Calculated properties

When zinc metastannate (ZnSnO3) (space group Amm2) is calculated with rigid-ion Morse (force field), the volume is 16.6 Å^3/atom.
We ran PBEsol on orthorhombic tridymite (SiO2) (space group C2221) and found that its volume is 15.3 Å^3/atom. In the lab, it shows a volume of 15.08 Å³/atom (diffraction).
When Cs3H2Br (space group P-3m1) is calculated with PBEsol, the volume is 35.9 Å^3/atom.
We ran PBEsol on C5Si3 (space group Pm) (remark: without LO-TO splitting) and found that its highest optical phonon frequency at Γ is 979 cm⁻¹.
When magnesium telluride (MgTe) (space group R3m) is calculated with r²SCAN, the calculated smallest valence-to-conduction band gap at the same k-point is 3.136 eV. In experiments on MgTe (F-43m), the band gap is 3.6 eV.
We ran r²SCAN on C38-type manganese aluminum germanide (20 GPa) and found that its volume is 13.1 Å^3/atom. When MnAlGe (P4/nmm) at ambient pressure is measured, the volume is 15.15 Å³/atom (diffraction).
We ran HSE06 on IrRhZnSn (space group F-43m) and found that its N(E) within ~0.2 eV of EF is 0.353 states/eV per atom and its avg. Fermi velocity vF is 5.190 10⁵ m/s.
We ran PET-OMAD-S+D3(BJ) (machine-learned potential) on Sn3S2Se4 (space group P-3m1) ((0001) plane strained biaxially by +4.5%, remaining dimensions unchanged) (remark: doubtful: it relaxed to a cell whose proportions differ from the given one's by over 8%; without LO-TO splitting) and found that its highest optical phonon frequency at Γ is 281 cm⁻¹.